{"formula": "F8GeNi2", "sg": "#12", "xc": "r²SCAN+U", "computed minimum direct band gap [eV]": 5.00}
{"formula": "CsCu5Se3", "sg": "#51", "lab value": "band gap 1.4 eV (optical absorption)", "xc": "HSE06", "computed minimum direct band gap [eV]": 0.99, "computed band gap with SOC [eV]": 0.95}
{"formula": "GaMgO4Tl", "sg": "#160", "xc": "HSE06", "computed minimum direct band gap [eV]": 2.42, "computed band gap with SOC [eV]": 2.36, "computed smallest direct gap including spin–orbit coupling (SOC) [eV]": 2.36}
{"formula": "Cl6In2LaNa", "sg": "#146", "xc": "HSE06", "computed minimum direct band gap [eV]": 4.40, "computed band gap with SOC [eV]": 4.32}
{"formula": "AlBr5Cs2Hg", "sg": "#107", "xc": "HSE06", "computed minimum direct band gap [eV]": 4.01, "computed band gap with SOC [eV]": 3.80, "computed smallest direct gap including spin–orbit coupling (SOC) [eV]": 3.88}
{"formula": "Cs2HgI6Mg", "sg": "#1", "xc": "r²SCAN+rVV10", "computed minimum direct band gap [eV]": 2.65, "computed band gap with SOC [eV]": 2.37}
{"formula": "EuH9Re", "sg": "#63", "xc": "HSE06", "computed minimum direct band gap [eV]": 2.52, "computed band gap with SOC [eV]": 2.31}
{"formula": "C9H5N", "sg": "#2", "xc": "HSE06", "computed minimum direct band gap [eV]": 3.88, "computed band gap with SOC [eV]": 3.79}
{"formula": "Cl8CsGa2Tl", "sg": "#148", "xc": "HSE06", "computed minimum direct band gap [eV]": 5.44, "computed band gap with SOC [eV]": 5.23, "computed smallest direct gap including spin–orbit coupling (SOC) [eV]": 5.28}
{"formula": "CaGe2HfO7", "sg": "#5", "xc": "HSE06", "computed minimum direct band gap [eV]": 5.89, "computed band gap with SOC [eV]": 5.89, "computed smallest direct gap including spin–orbit coupling (SOC) [eV]": 5.89}
{"formula": "Ag6F4O", "sg": "#9", "xc": "HSE06", "computed minimum direct band gap [eV]": 1.25, "computed band gap with SOC [eV]": 1.02}
{"formula": "AsS3Te", "sg": "#14", "xc": "HSE06", "computed minimum direct band gap [eV]": 0.44, "computed band gap with SOC [eV]": 0.45, "computed smallest direct gap including spin–orbit coupling (SOC) [eV]": 0.45}
{"formula": "NaMgTeI", "sg": "P3m1", "xc": "HSE06", "computed minimum direct band gap [eV]": 3.49, "computed band gap with SOC [eV]": 3.20, "computed smallest direct gap including spin–orbit coupling (SOC) [eV]": 3.20}
{"formula": "La6CrGe2Se14", "sg": "P1", "xc": "HSE06", "computed minimum direct band gap [eV]": 1.62}
{"formula": "Br5SrTlZn", "sg": "#15", "xc": "r²SCAN+rVV10", "computed minimum direct band gap [eV]": 4.38, "computed band gap with SOC [eV]": 4.04}
{"formula": "KLaO6Ti2", "sg": "#15", "xc": "HSE06", "computed minimum direct band gap [eV]": 5.89, "computed band gap with SOC [eV]": 5.80}